| Compound | Symmetry | System | Method | Remark | Result | experiment |
|---|---|---|---|---|---|---|
| hexagonal tungsten carbide | No. 187 | +2.4% uniaxial strain along [0001] | r²SCAN | - | near-Fermi-level density of states (DOS, window half-width ≈ 0.2 eV) 0.117 states/eV per atom; strain energy E_s 16.72 meV/atom; applied uniaxial stress (σ > 0 for tension) 21.08 GPa | - |
| HCl | P63mc | - | DFT-LDA | - | volume per atom 16.5 Å³/atom | HCl (Cmc21): volume 19.77 Å³/atom (diffraction) |
| triclinic BaB2ZrS3O3 | No. 1 | - | r²SCAN | - | volume per atom 17.8 Å³/atom | - |
| tetragonal SrHg3Ga | No. 107 | on the lattice of SrZn3Ga | MACE-MPA-0 (machine-learned potential) | - | lowest q = 0 optical phonon frequency ν_opt (minus sign if imaginary) 36.50 cm-1 | - |
| tetragonal In2CdF4 | No. 139 | - | vdW-DF-cx | without LO-TO splitting | highest Γ-point phonon frequency 363 cm-1 | - |
| monoclinic Si2SSe3 | No. 5 | - | GGA-PBEsol | without LO-TO splitting | highest Γ-point phonon frequency 498 cm-1 | - |
| ScPdCu | I4mm | - | r²SCAN | - | near-Fermi-level density of states (DOS, window half-width ≈ 0.2 eV) 0.576 states/eV per atom; avg. Fermi velocity v_F 4.281 10⁵ m/s; free-carrier plasma energy averaged over all directions 4.651 eV; ħω_p,ab 4.657 eV; Drude plasma frequency for light polarized along c 4.639 eV; mean ρ_0 × λ over crystal directions 11.41 10⁻¹⁶ Ω m² | - |
| tetragonal La4SnS3 | No. 139 | - | DFT-LDA | doubtful: it includes the strain energy of another functional's geometry | enthalpy of formation -1.86 eV per atom | - |
| rhombohedral YGaCO | No. 166 | - | GGA-PBEsol | - | compression modulus 157 GPa | - |
| rhombohedral RbTlPb2Cl6 | No. 146 | - | PET-OMAD-S (machine-learned potential) | - | lowest q = 0 optical phonon frequency ν_opt (minus sign if imaginary) 39.45 cm-1 | - |
| tetragonal Mg3ZnO4 | No. 123 | - | HSE | - | theoretical E_g (direct) 5.373 eV | - |
| trigonal Sc2AuGa3 | No. 156 | - | GGA-PBEsol | - | enthalpy of formation -0.72 eV per atom | - |